Calculations on CoV2O6 (space group I4/mmm) with r2SCAN+U yield a largest atomic moment of 2.49 μB, a magnetisation of 0.00 T and a lead of parallel spins over the best other order of -14 meV per magnetic atom. Experiment gives CoV2O6 (C2/m) an ordered moment of 4.77 μB (for Co, including a large orbital part, at 4 K, by neutron diffraction, on a powder). Experiment gives CoV2O6 (P-1) a saturation moment per atom of 0.3556 μB (single crystal, in a saturating field, magnetisation). Calculations on NaPdCrF6 (space group P42nm) with r2SCAN+U yield a largest atomic moment of 2.39 μB, a magnetisation of 0.10 T and a lead of parallel spins over the best other order of -13 meV per magnetic atom. Calculations on Ce2Fe15Ga2 (space group R-3m) with DFT (PBE) yield a largest atomic moment of 2.31 μB, a magnetisation of 1.32 T and a size of the spin polarisation at Fermi level of 4 %. Calculations on CoPdCl6 (space group R-3) with r2SCAN+U yield a largest atomic moment of 2.64 μB, a magnetisation of 0.00 T and a lead of parallel spins over the best other order of -1 meV per magnetic atom.